DFT results

Crystal  Symmetry  System  experiment  Method  Remark  Result
tetragonal Ba₃AlO₅ (110) surface  I4/mcm  -  -  r2SCAN meta-GGA  -  surface energy 0.71 J/m²
Cr₃AlC₂ MAX phase  P6₃/mmc  -  -  GGA-PBEsol  -  shear modulus 126 GPa; Young's modulus 316 GPa
Ta5Si3N  P63/mcm  (10-12) surface  -  r2SCAN meta-GGA  -  work function 4.05 eV
tetragonal Co₈Ni₈Si₃₂B  P4/mmm  without spin polarization  -  r2SCAN meta-GGA  -  density 5.02 g/cm³; cohesive energy 5.03 eV/atom; states at Fermi level 0.161 per eV per atom
monoclinic ordered In₀.₅Al₀.₅N  P2₁  -  -  r2SCAN meta-GGA  -  volume 12.7 Å³ per atom
full-Heusler Co₂MnAl (110) surface  -  slab: large  -  RPBE  -  adsorption energy of O by RPBE -0.713 eV
cubic PdInSb  F4̄3m  -  -  r²SCAN+rVV10  -  shear modulus 24 GPa; Young's modulus 67 GPa
rhombohedral ScSnO₂  R3̄m  -  -  r2SCAN meta-GGA  -  shear modulus 58 GPa; Young's modulus 151 GPa
monoclinic SnSe₃  P2₁/m  -  -  rev-vdW-DF2  -  magnetic moment 0.00 μB per atom
hexagonal CaAcAl (112̄3) surface  P6₃/mmc  -  -  r2SCAN meta-GGA  -  work function 2.87 eV
CsAsSe3  P21  neutral As vacancy  -  r²SCAN+rVV10  -  change of the net moment by a vacancy 1 μB
Ti5Rh6Al  Immm  (013) surface  -  r2SCAN meta-GGA  -  work function 3.56 eV
tetragonal Ba₃Sc₂F₁₂  P4/mbm  -  -  r²SCAN+U ΔSCF, scaled to measurement  -  estimated energy of Ce³⁺'s lowest 4f-5d absorption 4.21 eV
Ni4Cu5  I4/mmm  -  -  GGA-PBEsol  -  bulk modulus 195 GPa
tetragonal Ti₆TaRe₂  I4/mmm  -  -  r2SCAN meta-GGA  -  magnetic moment 0.00 μB per atom
triclinic Ni₁₆GeP₅ (301̄) surface  P1̄  without spin polarization  -  r2SCAN meta-GGA  -  surface energy 1.86 J/m²
CaPdZn  Pnma  -  -  r2SCAN meta-GGA  -  volume 19.9 Å³ per atom
cubic ScTaRu₂  Fm3̄m  -  -  r2SCAN meta-GGA  -  shear modulus 111 GPa; Young's modulus 286 GPa
zinc-blende GaAs  F-43m  -  volume = 22.59 Å³/atom (diffraction)  r²SCAN+rVV10  -  volume 22.5 Å³ per atom
Hg2Cd2ZnTe5  I-4m2  start: HSE06  -  G0W0 from HSE06 with spin-orbit coupling  -  calculated band gap 0.88 eV
cubic CePdBi  F4̄3m  -  -  r²SCAN+rVV10  the magnetic order is undecided  magnetic moment 0.00 μB per atom
monoclinic Pb₃TiO₅  P2₁  -  -  r²SCAN (on a learned potential's structures, which DFT didn't relax again where its forces were small, with any size correction from that potential's own relaxations)  here with no correction for the supercell's size  migration barrier for interstitial Cu along the easiest path 0.648 eV
rhombohedral ordered SnTe₀.₈₇₅Se₀.₁₂₅  R3m  -  -  HSE06 hybrid DFT  -  calculated band gap 0.00 eV
orthorhombic Y₂Rh₃Sn₅  Cmc2₁  -  band gap = 0 eV (metallic, no gap)  GGA-PBEsol  -  calculated band gap 0.00 eV